According to PBE+D3(BJ), ordered Al1.5Ga1.5N2As (space group Amm2) has a density ρ of 4.643 g cm⁻³, an average nearest-neighbor distance ⟨dNN⟩ of 2.022 Å, an a-axis lattice constant of 4.047 Å, a lattice constant b of 3.202 Å, a lattice parameter c of 27.38 Å and an As-site bond length averaged over the 5 nearest neighbours of 2.743 Å. At the PBE level, CPb3 (space group P-4m2) shows a density ρ of 9.232 g cm⁻³, an average nearest-neighbor distance ⟨dNN⟩ of 2.576 Å, an a-axis lattice constant of 3.669 Å, a lattice parameter c of 8.467 Å and a C-site bond length averaged over the 4 nearest neighbours of 2.312 Å. According to PBEsol, SrHF (strontium hydride fluoride) (space group F-43m) (-0.75% biaxial strain parallel to (001)) has a density ρ of 3.755 g cm⁻³, an average nearest-neighbor distance ⟨dNN⟩ of 2.491 Å, a d_min(Sr–first shell) of 2.491 Å, a distance from strontium to the furthest atom in its first coordination sphere of 2.491 Å and a (001) out-of-plane strain of 0.525 %. According to PBEsol, hafnium platinum silicide (HfPtSi) (space group Pnma) has a density ρ of 14.09 g cm⁻³, an average nearest-neighbor distance ⟨dNN⟩ of 2.549 Å, an a-axis lattice constant of 6.525 Å, a lattice constant b of 3.869 Å, a lattice parameter c of 7.502 Å and a Hf-site bond length averaged over the 15 nearest neighbours of 3.020 Å. Experimentally, HfPtSi (Pnma) has a = 6.55, b = 3.881, c = 7.505 Å (quoted from experiment, on the paper's own axes). According to PBEsol, intermetallic Fe7Pt (space group Cmmm) has a density ρ of 10.26 g cm⁻³, an average nearest-neighbor distance ⟨dNN⟩ of 2.456 Å, an a-axis lattice constant of 5.768 Å, a lattice constant b of 8.137 Å, a lattice parameter c of 4.040 Å and a Pt-site bond length averaged over the 8 nearest neighbours of 2.514 Å. At the PBE level, In2GaAlN4 (space group I-42m) shows a density ρ of 5.898 g cm⁻³ and an average nearest-neighbor distance ⟨dNN⟩ of 1.996 Å. According to PBEsol, Mn2OS (space group P-6m2) (under 10 GPa) (remark: doubtful) has a density ρ of 6.482 g cm⁻³. At the r2SCAN level, TaSe4 (space group P4/mcc) shows a density ρ of 7.199 g cm⁻³, an average nearest-neighbor distance ⟨dNN⟩ of 2.576 Å, an a-axis lattice constant of 5.969 Å, a lattice parameter c of 6.434 Å and a Se-site bond length averaged over the 5 nearest neighbours of 2.796 Å. At the PBEsol level, strontium palladium oxide (SrPdO2) (space group P4/mmm) shows a density ρ of 6.775 g cm⁻³, an average nearest-neighbor distance ⟨dNN⟩ of 2.172 Å, an a-axis lattice constant of 4.033 Å, a lattice parameter c of 3.406 Å and a Sr-site bond length averaged over the 8 nearest neighbours of 2.639 Å. According to PBE+D3(BJ), MgSiN2 (magnesium silicon nitride) (space group R3m) has a density ρ of 3.097 g cm⁻³, an average nearest-neighbor distance ⟨dNN⟩ of 1.782 Å, an a-axis lattice constant of 3.070 Å, a lattice parameter c of 15.84 Å and a Mg-site bond length averaged over the 4 nearest neighbours of 2.000 Å. In experiments on MgSiN2 (Pna21), the density is 3140 kg/m³ (ceramic, 300 K). At the PBEsol level, MgFeGe (space group P-62m) shows a density ρ of 5.592 g cm⁻³, an average nearest-neighbor distance ⟨dNN⟩ of 2.539 Å, an a-axis lattice constant of 6.256 Å, a lattice parameter c of 4.015 Å and a Mg-site bond length averaged over the 15 nearest neighbours of 2.981 Å. At the PBEsol level, GaAlAs2 (space group P3m1) shows a density ρ of 4.485 g cm⁻³, an average nearest-neighbor distance ⟨dNN⟩ of 2.454 Å, an a-axis lattice constant of 4.000 Å, a lattice parameter c of 6.587 Å and an As-site bond length averaged over the 4 nearest neighbours of 2.457 Å. At the PBEsol level, CsCl-type rubidium bromide (+2.25% uniaxial strain parallel to [110]) shows a density ρ of 4.024 g cm⁻³, an average nearest-neighbor distance ⟨dNN⟩ of 3.501 Å, a d_min(Rb–first shell) of 3.501 Å, a distance from rubidium to the furthest atom in its first coordination sphere of 3.578 Å and a mean transverse strain ε_trans of -0.586 %. In experiments on unstrained RbBr (cubic, Fm-3m), the density is 3.35 g/cm³ (298 K). According to r2SCAN, In4NPAs2 (space group P1) (P1 configuration, 50% heteroatomic pairs) has a density ρ of 5.635 g cm⁻³, an average nearest-neighbor distance ⟨dNN⟩ of 2.388 Å, an a-axis lattice constant of 7.079 Å, a lattice constant b of 8.167 Å and a lattice parameter c of 8.176 Å. According to PBE, hafnium zirconium copper boride (HfZrCu6B) (space group P4mm) has a density ρ of 8.922 g cm⁻³, an average nearest-neighbor distance ⟨dNN⟩ of 2.387 Å, an a-axis lattice constant of 3.736 Å, a lattice parameter c of 8.826 Å and a Cu-site bond distance averaged over the first neighbor shell of 2.654 Å. According to LDA, GeSiO4 (space group C2) has a density ρ of 3.076 g cm⁻³, an average nearest-neighbor distance ⟨dNN⟩ of 1.650 Å, an a-axis lattice constant of 4.862 Å, a lattice constant b of 8.846 Å and a lattice parameter c of 8.273 Å.